r²SCAN+rVV10 predicts that a Sr dopant on a Ca site in orthorhombic perovskite calcium titanate (on 1 of 8 sublattice sites) has a theoretical max. energy gap near EF of 2.800 eV and a theoretical E_gap (HOMO-LUMO) of 2.800 eV. Experiment gives undoped CaTiO3 (Pnma) a band gap of 3.6 eV (approximate).

HSE06 hybrid DFT gives C substituting for N in B5N4P (I-4) (1 in 16) a theoretical max. energy gap near EF of 3.524 eV and a theoretical E_gap (HOMO-LUMO) of 0.000 eV.

PBE0 gives a neutral Au vacancy in AlAuS₂ (P4₂/m, tetragonal) (cell size N_atoms = 32) a theoretical max. energy gap near EF of 3.734 eV, a theoretical E_gap (HOMO-LUMO) of 0.751 eV, a net magnetic moment of the simulation cell (spin only) of 1 Bohr magnetons and a largest local spin magnetic moment μ_spin of 0.284 Bohr magnetons.

r²SCAN+rVV10 gives a neutral I vacancy in Tl₂SeI₄ (I4/mmm, tetragonal) (cell size N_atoms = 28) a theoretical max. energy gap near EF of 0.889 eV and a theoretical E_gap (HOMO-LUMO) of 0.889 eV.

DD-RSH-CAM gives a B dopant on a C site (site 1 of 2) in shortite Ca₂Na₂C₃O₉ (on 1 of 6 sublattice sites) (remark: doubtful) a theoretical max. energy gap near EF of 5.380 eV and a theoretical E_gap (HOMO-LUMO) of 5.380 eV. When undoped Ca2Na2C3O9 (Amm2) is measured, the optical gap is 6.05 eV (powder, UV cutoff edge in diffuse reflectance).

HISS predicts that a neutral Al vacancy (site 4 of 5) in Al₅InAs₅Sb (Cm, monoclinic) (cell size N_atoms = 36) has a theoretical max. energy gap near EF of 1.024 eV.

RS-DDH predicts that a neutral Cd antisite on the Mg site (site 1 of 3) in ZnCdMg₆S₈ (P4/mmm, tetragonal) (cell size N_atoms = 32) has a theoretical max. energy gap near EF of 1.472 eV and a theoretical E_gap (HOMO-LUMO) of 1.472 eV.

DFT-LDA predicts that bixbyite lanthanum oxide has a theoretical max. energy gap near EF of 3.342 eV and a theoretical E_gap (HOMO-LUMO) of 3.342 eV. In experiments on La2O3 (C-form, Ia-3), the optical gap is 5.6 eV (film, onset of strong absorption, UV absorption edge).

DD-r²SCANH predicts that Al₂In₂As₃Sb (P3m1, trigonal) has a theoretical max. energy gap near EF of 1.007 eV and a theoretical E_gap (HOMO-LUMO) of 1.007 eV.

WC gives Cu₂MgSiS₂Se₂ (C2, monoclinic) a theoretical max. energy gap near EF of 1.133 eV and a theoretical E_gap (HOMO-LUMO) of 1.133 eV.

evGW0@r²SCAN gives monoclinic aluminum niobate a theoretical max. energy gap near EF of 6.019 eV and a theoretical E_gap (HOMO-LUMO) of 6.019 eV.

B3LYP gives a Zr dopant on a Ti site in Ruddlesden-Popper strontium orthotitanate (I4/mmm, tetragonal) (on 1 of 5 sublattice sites) a theoretical max. energy gap near EF of 3.942 eV and a theoretical E_gap (HOMO-LUMO) of 3.942 eV. When undoped Sr2TiO4 (I4/mmm) is measured, the band gap is 3.25 eV (powder, photoelectrochemical photocurrent spectrum).

HSE06+SOC gives TeAsI (C2/m, monoclinic) a theoretical max. energy gap near EF of 0.901 eV and a theoretical E_gap (HOMO-LUMO) of 0.901 eV.

HSE06 hybrid DFT predicts that a Sc dopant on an Y site (8-fold site) in Y₃SbO₇ (Cmcm, orthorhombic) (on 1 of 12 sublattice sites) has a theoretical max. energy gap near EF of 4.954 eV and a theoretical E_gap (HOMO-LUMO) of 4.954 eV.

DD-PBE0 gives Bi substituting for Te (site 4 of 8) in Mg3Cd5Te8 (Pm) (1 in 16) a theoretical max. energy gap near EF of 0.790 eV, a theoretical E_gap (HOMO-LUMO) of 0.000 eV, a net magnetic moment of the simulation cell (spin only) of 1 Bohr magnetons and a largest local spin magnetic moment μ_spin of 0.300 Bohr magnetons.

HSE06+D3(BJ) gives a P dopant on a Se site (site 6 of 7) in Sn₃GeSSe₇ (Cm, monoclinic) (on 1 of 21 sublattice sites) a theoretical max. energy gap near EF of 0.428 eV and a theoretical E_gap (HOMO-LUMO) of 0.000 eV.

GGA-PBEsol predicts that a neutral As antisite on the P site (site 1 of 2) in Ga₃P₂As (Cc, monoclinic) (cell size N_atoms = 36) has a theoretical max. energy gap near EF of 1.289 eV and a theoretical E_gap (HOMO-LUMO) of 1.289 eV.

HSE06 hybrid DFT predicts that a neutral Tl vacancy in Tl2PdBr4 (P4/mmm) (28-atom cell) has a theoretical max. energy gap near EF of 1.724 eV and a theoretical E_gap (HOMO-LUMO) of 0.000 eV.

HSE06 hybrid DFT gives a neutral Sb antisite on the In site in Al₃GaIn₂Sb₆ (P-4m2, tetragonal) (cell size N_atoms = 24) a theoretical max. energy gap near EF of 0.283 eV and a theoretical E_gap (HOMO-LUMO) of 0.283 eV.

HSE06 hybrid DFT gives neutral interstitial Hf in HfY₂MgO₆ (R3, rhombohedral) (cell size N_atoms = 40) a theoretical max. energy gap near EF of 4.146 eV and a theoretical E_gap (HOMO-LUMO) of 1.028 eV.

DFT-LDA gives BeRbCl₃ (Cmc2₁, orthorhombic) a theoretical max. energy gap near EF of 4.949 eV and a theoretical E_gap (HOMO-LUMO) of 4.949 eV.

HSE06 hybrid DFT gives an Ir dopant on a Ta site (site 2 of 2) in Ta₄SrO₁₁ (P6₃22, hexagonal) (on 1 of 8 sublattice sites) (remark: doubtful) a theoretical max. energy gap near EF of 2.233 eV.

HSE06 hybrid DFT predicts that a Ge dopant on an O site (4-fold site) in BaZrO₃ (barium zirconate) (I4/mcm, tetragonal) (on 1 of 24 sublattice sites) has a theoretical max. energy gap near EF of 1.749 eV, a theoretical E_gap (HOMO-LUMO) of 1.522 eV, a net magnetic moment of the simulation cell (spin only) of 2 Bohr magnetons and a largest local spin magnetic moment μ_spin of 0.703 Bohr magnetons. Measurements on undoped BaZrO3 (cubic perovskite, Pm-3m) find a band gap of 5.3 eV.

HSE06+D3(BJ) gives PtHf₃S₈ (C2/m, monoclinic) a theoretical max. energy gap near EF of 1.883 eV and a theoretical E_gap (HOMO-LUMO) of 1.883 eV.

HSE06 hybrid DFT predicts that a vanadium dopant on a Sn site in SnHgCu₂Te₄ (I-42m, tetragonal) (on 1 of 4 sublattice sites) (remark: doubtful: the moment doesn't fit the electron count, so bands are partly filled on this k-mesh) has a theoretical max. energy gap near EF of 0.491 eV, a theoretical E_gap (HOMO-LUMO) of 0.000 eV, a net magnetic moment of the simulation cell (spin only) of 1.75 Bohr magnetons and a largest local spin magnetic moment μ_spin of 2.124 Bohr magnetons.

r2SCAN meta-GGA gives La substituting for Mo (site 2 of 2) in β′-MoO3 (P21/c) (1 in 8) (remark: doubtful) a theoretical max. energy gap near EF of 0.810 eV. In the lab, undoped MoO3 (Pnma) shows a band gap of 2.9 eV (crystalline).

HSE03 predicts that a neutral F interstitial in Cs3IrF6 (C2/m) (30-atom cell) has a theoretical max. energy gap near EF of 2.505 eV, a theoretical E_gap (HOMO-LUMO) of 0.345 eV and a net magnetic moment of the simulation cell (spin only) of 1 Bohr magnetons.

HSE12s gives a S dopant on a Te site (6-fold site) in K₂Te₃ (potassium tritelluride) (Pnma, orthorhombic) (on 1 of 24 sublattice sites) a theoretical max. energy gap near EF of 1.098 eV and a theoretical E_gap (HOMO-LUMO) of 1.098 eV.

HSEsol gives a neutral As antisite on the Ga site (site 2 of 4) in Ga₈AsSb₇ (P2, monoclinic) (cell size N_atoms = 32) a theoretical max. energy gap near EF of 0.205 eV and a theoretical E_gap (HOMO-LUMO) of 0.205 eV.

HSE06 hybrid DFT predicts that a Si dopant on an In site (site 1 of 8) in In₄P₃As (Pm, monoclinic) (on 1 of 16 sublattice sites) (remark: doubtful) has a theoretical max. energy gap near EF of 0.791 eV, a net magnetic moment of the simulation cell (spin only) of 0.250 Bohr magnetons and a largest local spin magnetic moment μ_spin of 0.034 Bohr magnetons.

r2SCAN meta-GGA gives P substituting for Se (3-fold site) in Sr2GeSe4 (Ama2) (1 in 16) (remark: doubtful) a theoretical max. energy gap near EF of 0.902 eV. Experimentally, undoped Sr2GeSe4 (Ama2) has a band gap of 2.0 eV (optical).

GGA-PBEsol predicts that VTiO₃ (R3c, rhombohedral) has a theoretical max. energy gap near EF of 0.267 eV and a theoretical E_gap (HOMO-LUMO) of 0.267 eV.